First-principles data

PET-OMat-S (machine-learned potential) predicts that NaBiS2 in #166 has a volume of 24 A^3/atom. DFT-HSE06 predicts that SrCaNCl in #166 has a volume of 21 A^3/atom. DFT (LDA) predicts that Ta2CN in P3m1 has a volume of 13 A^3/atom. DFT-r2SCAN gives gray tin (Sn) (-0.5% biaxial strain parallel to (110)) a volume of 35 A^3/atom. Experimentally, unstrained Sn (Fd-3m) has a volume of 34.19 Å³/atom (diffraction). HSE06+D3 predicts that 1T-SnS2 has a volume of 23 A^3/atom. DFT-PBEsol gives CaRu2GeAs in #107 a volume of 18 A^3/atom. DFT-HSE06 gives YIn2Ga2N5 in Imm2 a volume of 14 A^3/atom. rVV10 gives P4S5 in #4 a volume of 24 A^3/atom. As measured, P4S5 (P21/m) has a volume of 23.20 Å³/atom (diffraction).